r2SCAN meta-GGA gives aragonite CaCO3 (Pnma) a V/N of 11.4 Å³ per atom. Measurements on it find a volume of 11.35 Å³/atom (diffraction).
r2SCANh predicts that Mn5Mg6Li21N20 (No. 1) has a V/N of 10.0 Å³ per atom.
r2SCAN+rVV10 predicts that In2BiYO6 (No. 143) has a V/N of 14.4 Å³ per atom.
r2SCAN+rVV10 gives TiTeF8 (P21/c) a V/N of 13.9 Å³ per atom.
r2SCAN meta-GGA predicts that Cu2C3S3 (No. 2) has a V/N of 14.7 Å³ per atom.
r2SCAN+rVV10 predicts that CuTiO2(TeO3) (P21/c) has a V/N of 12.4 Å³ per atom.
r2SCAN+rVV10 gives NbAlInSe5 (No. 5) a V/N of 25.9 Å³ per atom.
r2SCAN meta-GGA gives Ba2InF7 (P21/c) a V/N of 16.1 Å³ per atom.